Computed values

* hexagonal Os$_{2}$B$_{3}$ (space group P6$_{3}$/mmc, No. 194): r2SCAN+rVV10 volume per atom 9.5 Å³ per atom
* tetragonal Sr$_{2}$ZnTeO$_{6}$ (space group I4/m, No. 87): DFT (r2SCAN) volume per atom 12.6 Å³ per atom
* monoclinic LuAu$_{2}$ScO$_{4}$ (space group P2/m, No. 10): DFT (r2SCAN) volume per atom 14.7 Å³ per atom
* Ca₂CoMoO₆ (space group R3, #146): r2SCAN+U volume per atom 11.7 Å³ per atom
* orthorhombic CsSnIBr$_{2}$ (space group Pmc2$_{1}$, No. 26): r2SCAN+rVV10 volume per atom 40.2 Å³ per atom
* orthorhombic MoMnP (space group Pnma, No. 62): DFT (r2SCAN) volume per atom 12.7 Å³ per atom
* tetragonal Cs$_{2}$ClF$_{3}$ (space group I4mm, No. 107): DFT (r2SCAN) volume per atom 27.1 Å³ per atom
* Tl2Ag2SiS4 (space group Ibam): r2SCAN+rVV10 volume per atom 23.1 Å³ per atom
* NaZn2ScS4 (space group Pmn21): DFT (r2SCAN) volume per atom 22.8 Å³ per atom
* tetragonal Ag$_{2}$HgZn (space group P4/mmm, No. 123): DFT (r2SCAN) volume per atom 17.5 Å³ per atom
* monoclinic Mg$_{4}$BeSi$_{10}$O$_{25}$ (space group Cc, No. 9): DFT (r2SCAN) volume per atom 13.4 Å³ per atom
* rhombohedral Li$_{5}$Al$_{6}$H$_{4}$ (space group R$\bar{3}$m, No. 166): r2SCAN+rVV10 volume per atom 11.8 Å³ per atom
* tetragonal Ru$_{2}$TaSn (space group I4/mmm, No. 139): DFT (r2SCAN) volume per atom 16.1 Å³ per atom
* HfTiInC (space group P63mc): DFT (PBEsol) volume per atom 16.0 Å³ per atom
* monoclinic Cu$_{2}$GeS$_{3}$: hybrid DFT (HSE06) volume per atom 18.6 Å³ per atom
* CdIn2Te4 (space group I4/m): r2SCAN+rVV10 volume per atom 34.8 Å³ per atom; vs experiment: CdIn2Te4 (I-4): volume = 34.10 Å³/atom (diffraction)
* orthorhombic PdSn$_{2}$ (space group Cmce, No. 64): DFT (r2SCAN) volume per atom 21.8 Å³ per atom; vs experiment: PdSn2 (I41/acd): volume = 21.37 Å³/atom (diffraction)
* tetragonal LaAg$_{2}$Si$_{2}$ (space group I4/mmm, No. 139): DFT (r2SCAN) volume per atom 19.8 Å³ per atom; vs experiment: volume = 19.63 Å³/atom (diffraction)
* orthorhombic Li$_{2}$Ag (space group Pnma, No. 62): DFT (r2SCAN) volume per atom 16.3 Å³ per atom
* cubic Mg$_{2}$FeH$_{6}$ (space group Fm$\bar{3}$m, No. 225): DFT (r2SCAN) volume per atom 7.1 Å³ per atom; vs experiment: volume = 7.38 Å³/atom (diffraction)
* monoclinic RbHgF$_{3}$ (space group P2$_{1}$/m, No. 11): DFT (r2SCAN) volume per atom 25.1 Å³ per atom; vs experiment: RbHgF3 (Pm-3m): volume = 17.86 Å³/atom (diffraction)
* hexagonal CaHf$_{2}$N$_{3}$ (space group P6$_{3}$/mmc, No. 194): DFT (PBEsol) volume per atom 12.4 Å³ per atom
* cubic Pd$_{3}$AuH (space group Pm$\bar{3}$m, No. 221): DFT (PBE) volume per atom 13.2 Å³ per atom
* orthorhombic PtGa (space group Pnma, No. 62): DFT (r2SCAN) volume per atom 16.7 Å³ per atom
* Li4PdH4 (space group I4/mmm): DFT (r2SCAN) volume per atom 9.1 Å³ per atom
* orthorhombic ZrNiP (space group Pnma, No. 62): DFT (PBEsol) volume per atom 13.8 Å³ per atom
* monoclinic AgAu$_{3}$O$_{6}$ (space group Pc, No. 7): r2SCAN+rVV10 volume per atom 12.8 Å³ per atom
* Sn2SICl (space group Pnma): DFT (r2SCAN) volume per atom 32.6 Å³ per atom
* monoclinic RbAsH$_{2}$ (space group C2, No. 5): r2SCAN+rVV10 volume per atom 22.9 Å³ per atom
* Cs4CaF6 (space group R-3c): DFT (r2SCAN) volume per atom 23.7 Å³ per atom
* rhombohedral Li$_{2}$Ag$_{2}$Sn (space group R$\bar{3}$m, No. 166): DFT (r2SCAN) volume per atom 17.6 Å³ per atom
* tetragonal LiSrH$_{2}$Br (space group P4/nmm, No. 129): DFT (PBEsol) volume per atom 18.2 Å³ per atom